Computed values

According to DFT (r2SCAN), AgCdGaTe3 [I-42d] has a volume of 32.1 Å³ per atom.

At the r2SCAN+rVV10 level, SnLaBa [I4/mmm] shows a volume of 39.6 Å³ per atom.

According to r2SCAN+rVV10, Ga₂NiTe₄ [P3̄m1] has a volume of 28.2 Å³ per atom.

At the DFT (r2SCAN) level, Au₂Sr₄BaO₈ [I4/mmm] shows a volume of 15.6 Å³ per atom.

At the DFT (r2SCAN) level, Y3NiRh [P21/m] shows a volume of 23.1 Å³ per atom.

At the DFT (r2SCAN) level, Hf4N [Pmna] shows a volume of 18.4 Å³ per atom.

At the DFT (r2SCAN) level, AlCuP₂S₆ [R3] shows a volume of 20.7 Å³ per atom.

According to HSEsol, InSc₃Cs₄P₈S₂₈ [C2] has a volume of 26.4 Å³ per atom.

At the optB88-vdW level, Sb4TeS2 [R-3m] shows a volume of 28.7 Å³ per atom.

According to DFT (r2SCAN), RhSrSi [P4/nmm] has a volume of 24.8 Å³ per atom.

At the DFT (r2SCAN) level, La4Os6O19 [I23] shows a volume of 12.8 Å³ per atom. As measured, it has a volume of 12.78 Å³/atom (diffraction).

According to hybrid DFT (HSE06), Al₂CTe [I4̄2d] has a volume of 18.5 Å³ per atom.

According to r2SCAN+rVV10, AlCd₂SbTe₂ [P3m1] has a volume of 32.6 Å³ per atom.

At the r2SCAN+rVV10 level, RbSbSe₂ [P1̄] shows a volume of 32.6 Å³ per atom.

At the DFT (r2SCAN) level, MgB [Cmcm] shows a volume of 12.3 Å³ per atom.

According to DFT (PBEsol), PtY₂Ge [P2₁/m] has a volume of 22.2 Å³ per atom.

At the DFT (r2SCAN) level, Cd₄NaAs₃ [R3̄m] shows a volume of 24.6 Å³ per atom. Measurements on it find a volume of 24.12 Å³/atom (200 K, diffraction).

According to r2SCAN+rVV10, MgCs₄F₆ [R3̄c] has a volume of 21.5 Å³ per atom.

According to r2SCAN+rVV10, Cd₇Hg₂₄CuSe₃₂ [Cm] has a volume of 28.5 Å³ per atom.

According to r2SCANh, InAg₃La₁₂Ge₄S₂₈ [P3] (treated as non-magnetic) has a volume of 23.5 Å³ per atom.

At the r2SCAN+rVV10 level, Zn₅Te₄S [Imm2] shows a volume of 26.2 Å³ per atom.

At the r2SCAN+rVV10 level, cuprite Cu₂O shows a volume of 12.6 Å³ per atom. In experiments on it, the volume is 12.97 Å³/atom (diffraction).

At the r2SCAN+rVV10 level, Mg₂TeSe [R3m] shows a volume of 29.6 Å³ per atom.

According to DFT (r2SCAN), PrPt4B [P6/mmm] has a volume of 16.6 Å³ per atom.

According to r2SCAN+rVV10, PbCaTeO₆ [P312] has a volume of 13.8 Å³ per atom.

According to r2SCAN+U+rVV10, ilmenite-type MnSnO3 [R-3] has a volume of 12.0 Å³ per atom. Measurements on MnSnO3 (R-3) find a volume of 12.02 Å³/atom (diffraction).

At the DFT (r2SCAN) level, Co₄ThPr [F4̄3m] (treated as non-magnetic) shows a volume of 15.5 Å³ per atom.

At the DFT (r2SCAN) level, Ag2AlBO4 [I-4] shows a volume of 10.9 Å³ per atom.

According to DFT (r2SCAN), La13Ga2 [P-1] has a volume of 34.8 Å³ per atom.

At the hybrid DFT (HSE06) level, Tl2BaCr2O8 [R-3m] shows a volume of 17.0 Å³ per atom.

According to DFT (r2SCAN), Pd₅Sc₄Sr [P4/mmm] has a volume of 19.2 Å³ per atom.

At the DFT (r2SCAN) level, Ga₂Cu₄Sr [I4/mmm] shows a volume of 15.7 Å³ per atom.